Crystal & Space group & System & Method & Remark & Workfunction [eV] & expt. \\
\hline
orthorhombic Ti$_2$NbCN$_2$(010) surface & No. 44 & slab thickness = 8.6 Å & PBEsol & - & 3.14 & - \\
HfAl & - & (11$\bar{2}$0)-oriented film, ca. 8 Å thick, outermost aluminum exchanged for manganese & r2SCAN & - & 3.27 & - \\
trigonal Tl$_3$As$_5$O$_9$ & No. 157 & ultrathin sheet, N = 2 layers & LDA & doubtful & 7.41 & - \\
SnS2 & - & Br substituting for S in a sheet, 1 in 24 & PBEsol & - & 5.34 & - \\
WHfSTe3 & - & neutral Te-on-S antisite in a sheet, 36-atom cell & PBEsol & doubtful & 4.93 & - \\
trigonal Ti$_3$CN$_2$(10$\bar{1}$0) surface & No. 164 & slab thickness = 10.4 Å & revPBE & - & 3.39 & - \\
bcc chromium(110) surface & - & slab thickness = 10.1 Å & PBE & doubtful & 4.81 & Cr (Im-3m): work function 4.5 eV \\
orthorhombic PdPtGeSi(100) surface & No. 31 & slab thickness = 5.4 Å & PBEsol & - & 4.70 & - \\
hexagonal ThRh$_2$(10$\bar{1}$0) surface & No. 194 & slab thickness = 8.1 Å & PBEsol & - & 3.44 & - \\
C14 Laves phase HfCr$_2$(10$\bar{1}$0) surface & - & slab thickness = 8.6 Å & PBEsol & - & 3.75 & - \\
rhombohedral GeSb$_2$SeTe$_3$ & No. 160 & ultrathin sheet, N = 2 layers & SCAN & doubtful & 5.88 & - \\
orthorhombic CoFe(100) surface & No. 65 & slab thickness = 8.3 Å & PBEsol & - & 4.19 & - \\
anti-CdCl2-type diyttrium carbide(11$\bar{2}$0) surface & - & slab thickness = 10.7 Å & PBEsol & - & 2.77 & Y2C (R-3m): work function 2.9 eV (polycrystal, photoelectron spectroscopy) \\
MnP-type nickel germanide(100) surface & - & slab thickness = 7.9 Å & PBEsol & - & 4.69 & - \\
monoclinic FeNiB$_2$(010) surface & No. 11 & slab thickness = 9.1 Å & PBEsol & - & 5.30 & - \\
orthorhombic Hf$_2$ZrTi$_2$N$_5$(010) surface & No. 44 & slab thickness = 6.6 Å & PBEsol & - & 2.41 & - \\
cubic PtInGa(110) surface & No. 216 & slab thickness = 4.4 Å & PBEsol & - & 4.21 & - \\
ScAg2 & I4/mmm & (001) surface, 13.5 Å film & LDA & - & 4.76 & - \\
face-centered cubic copper(111) surface & - & slab thickness = 8.4 Å & PBEsol & - & 4.88 & work function 4.86 eV (single crystal, (111) face, photoelectric) \\
tetragonal Ru$_2$ZnSi(110) surface & No. 123 & slab thickness = 8.2 Å & RPBE & - & 4.57 & - \\
zinc oxide (ZnO) & - & (10$\bar{1}$0)-oriented film, ca. 8 Å thick, outermost oxygen exchanged for tellurium & PBEsol & - & 3.53 & - \\
NaTl-type LiZn(111) surface & No. 227 & slab thickness = 7.0 Å & PBE & - & 2.75 & - \\
orthorhombic NbWSi$_4$(010) surface & No. 65 & slab thickness = 16.1 Å & r²SCAN+rVV10 & - & 4.40 & - \\
cubic TiCo$_2$Mn(110) surface & No. 225 & slab thickness = 4.0 Å & LDA & - & 4.57 & - \\